Simulation summary

1. RbMnO2 [C2/c]: r²SCAN+U formation enthalpy -1.84 eV atom⁻¹
2. TlBiSe2 [R3m]: r²SCAN+rVV10 volume 29.7 A^3/atom
3. CsAsSO6 [Cmcm]: r²SCAN+rVV10 formation enthalpy -1.63 eV atom⁻¹
4. orthorhombic SrCuO2: r²SCAN mass per unit volume 5.34 g cm⁻³, atomization energy per atom 4.76 eV atom⁻¹; vs expt.: density 5.32 g/cm³ (single crystal, X-ray density)
5. Na2Cu7S8 [R-3m]: PET-MAD, harmonic (on a structure that the potential relaxed and DFT didn't) minimum optical mode frequency at Γ from a machine-learning force field (MLFF, imaginary modes negative) 24 cm^-1, ω_max(Γ) (MLIP, no LO-TO splitting) 483 cm^-1, lowest vibrational wavenumber among modes that double the unit cell (machine-learned force field, negative when imaginary) 12 cm^-1, largest imaginary phonon frequency from a machine-learning potential (given as negative, 0 if none) 0 cm^-1, maximum phonon frequency (machine-learning potential) 483 cm^-1, MLIP-predicted mean phonon wavenumber 186 cm^-1
6. Cs2Al2Sn3O10 [C2/m]: r²SCAN volume 13.4 A^3/atom
7. layered LiFeO2 [R-3m]: r²SCAN+U largest atom-resolved magnetic moment 4.00 μB, magnetisation μ0M 0.00 T, energy of the lowest non-ferromagnetic order relative to the ferromagnetic state -3 meV per magnetic atom; vs expt.: LiFeO2 (tetragonal, I41/amd): ordered moment 4.5 μB (for Fe, 77 K)
8. cubic RbClO4 [F-43m]: r²SCAN volume 18.4 A^3/atom; vs expt.: volume 18.65 Å³/atom (diffraction)
9. PrP [Fm-3m]: GGA-PBE shear modulus 50 GPa, E-modulus 124 GPa
10. MnTaF8 [C2]: r²SCAN+U+rVV10 volume 12.8 A^3/atom
11. Cs2GeSe3 [C2/m]: HSE calculated minimum direct band gap 2.77 eV
12. Cs2CuNbSe4 [Fddd]: GGA-PBE net magnetic moment μ 0.00 μB per atom